Computed values

We ran CHGNet 0.3.0 (machine-learned potential) on a two-dimensional (2D) nanosheet of MoTe2 (remark: without LO-TO splitting) and found that its highest phonon wavenumber at q = 0 (without LO–TO splitting) is 257 cm⁻¹.

We ran TPSS on TaNb3As2P2 (Cm, #8) (under biaxial strain of +2% in the (001) plane) (remark: doubtful) and found that its average DOS within approximately ±0.2 eV of the Fermi level is 0.162 states/eV per atom.

When B3V3N8 (P-6, #174) is calculated with DFT-LDA, the average DOS within approximately ±0.4 eV of the Fermi level is 0.148 states/eV per atom.

We ran GGA-PBEsol on Pb2NiWO6 (Fm-3m) (remark: doubtful) and found that its harmonic average of the effective mass of holes over crystal directions is 0.718 m0.

We ran PET-MAD-S 1.6 (machine-learned potential) on Ga3P2N (Cc, #9) (+3% strain along [100], no Poisson relaxation) and found that its strain-induced change in total energy is 9.413 meV atom⁻¹ and its uniaxial normal stress (compression negative) is 5.784 GPa.

We ran PBE+SOC on AlBNSb (R3m, #160) (lattice fixed to that of AlBNAs) and found that its calculated E_gap is 0.00 eV.

When ordered Sc0.5In0.5N (C2/m, #12) is calculated with GGA-PBEsol, the E_f is -0.92 eV per atom.

We ran MACE-MPA-0 (machine-learned potential) on CuBiO2 (P4mm, #99) (at 2 GPa) and found that its average volume per atom is 14.6 Å^3/atom.

We ran GGA-PBEsol on HfSi5N8 (I-4, #82) (lattice fixed to that of HfGe5N8) and found that its conduction-band effective mass is 0.32 m0.

We ran GGA-PBEsol on CuSbSe2 (P3m1) and found that its E_f is 0.00 eV per atom. Experiment gives CuSbSe2 (Pnma) a formation enthalpy of -98.5 kJ/mol (298 K, EMF).

When Ta4Ru2N3 (C2/m) is calculated with MACE-MPA-0 (machine-learned potential), the E_f is -0.63 eV per atom.

We ran Tersoff (force field) on SiO2 (C2, #5) (under biaxial strain of +1% in the (001) plane) and found that its average volume per atom is 18.9 Å^3/atom. When unstrained SiO2 (P3221) is measured, the volume is 13.03 Å³/atom (diffraction).

When bcc Fe is calculated with GGA-PBEsol, the c12 is 164.1 GPa, the c44 is 123.2 GPa, the largest atomic spin magnetic moment is 2.086 μ_B, the Voigt-Reuss-Hill Poisson ratio ν_VRH is 0.296, the polycrystalline longitudinal elastic wave velocity v_l is 6.382 km s⁻¹ and the polycrystalline shear wave velocity is 3.435 km s⁻¹. In experiments on it, the C12 is 141 GPa (α, bcc, single crystal, 298 K), the C44 is 112 GPa (α, single crystal, 293 K, ultrasonic), the ordered moment is 2.22 μB (bcc, for Fe, polarised neutron diffraction), the Poisson's ratio is 0.28 (α, bcc), the longitudinal speed of sound is 5950 m/s, or 5.95 km/s (293 K) and the transverse speed of sound is 3224 m/s (293 K, soft iron).

When HfSiC2 (P6_3mc, #186) (under biaxial strain of +1.5% in the (10-10) plane) is calculated with r²SCAN, the softest optical mode frequency at q = 0 (negative if unstable) is 48.93 cm⁻¹, the mean electronic dielectric constant ε_∞ is 10.92 and the n_avg (long-wavelength limit, mean over directions) is 3.304.

When ordered Cd0.75Hg0.25Se (P-43m, #215) is calculated with PET-MAD-S 1.6 (machine-learned potential), the average volume per atom is 29.1 Å^3/atom.

We ran PET-OMat-S (machine-learned potential) on ordered Cd0.5Hg0.5Se (P3m1, #156) and found that its softest optical mode frequency at q = 0 (negative if unstable) is 28.46 cm⁻¹.